DFT results

1. Fe4Co3Mn (No. 123): MACE-MPA-0 (machine-learned potential) min. optical phonon freq. at Γ (imag. as negative) 109.8 1/cm
2. GaCuS2 (P3m1): PET-OMAD-S (machine-learned potential) min. optical phonon freq. at Γ (imag. as negative) 50.29 1/cm
3. CdPbSeTe (Pmm2), on the lattice of CdHgSeTe: GGA-PBE min. optical phonon freq. at Γ (imag. as negative) -30.71 1/cm
4. MgScAlO4 (No. 160): GGA-PBE min. optical phonon freq. at Γ (imag. as negative) 139.4 1/cm, direction-averaged optical dielectric constant 3.659, orientationally averaged refractive index in the long-wavelength limit 1.913, birefringence (ne − no) -0.114; vs lab value: MgScAlO4 (YbFe2O4 type, R-3m): refractive index 1.8237 (single crystal, at 900 nm, in the basal plane, variable angle spectroscopic ellipsometry)